First-principles data

Compound, Space group, Functional, Remark, net magnetization [μ_B/atom], experiment
Hf4TiN5, R-3m, DFT-r2SCAN, -, 0.00, -
O2 Pb1 Y2, "I4/mmm, tetragonal", DFT-r2SCAN, -, 0.00, -
Nb6AlBi, I4/mmm, DFT-r2SCAN, -, 0.00, -
GaAsO4, I41md, DFT-r2SCAN, -, 0.00, -
FePd (iron palladium), "R-3m, rhombohedral", DFT-r2SCAN, the magnetic order is undecided, 1.69, "Fe0.5Pd0.5 (alloy, Fm-3m): saturation moment per atom = 1.604 μB"
Sb2 Sr10 Te7, "I-4m2, tetragonal", r2SCAN+rVV10, -, 0.00, -
LiCuO2, C2/m, HSEsol, -, 0.00, -
Na6 O8 W1, "P21/m, monoclinic", DFT-r2SCAN, -, 0.00, -
K1 Si1 Te2, "P-421c, tetragonal", DFT-PBEsol, -, 0.00, -
Co1 Fe1 Sn1, "P21/m, monoclinic", DFT-r2SCAN, -, 1.50, "Co1 Fe1 Sn1 (P63/mmc): saturation moment per atom = 0.8567 μB (polycrystal, 5 K, SQUID magnetometry)"
Al5 F18 Pd1, "P-1, triclinic", DFT-r2SCAN, the magnetic order is undecided, 0.04, -
Be2 Cu1 Ir1, "Fm-3m, cubic", DFT-r2SCAN, -, 0.00, -
Ag3 Cr4 S8, "R3m, rhombohedral", DFT-r2SCAN, the magnetic order is undecided, 0.73, -
Cs3Pt2Se4, C2/c, DFT-PBEsol, -, 0.00, -
S3 Se1 Zr2, "R-3m, rhombohedral", r2SCAN+rVV10, -, 0.00, -
Ir1 Ni3 Pt2, "P3m1, trigonal", DFT-r2SCAN, -, 0.00, -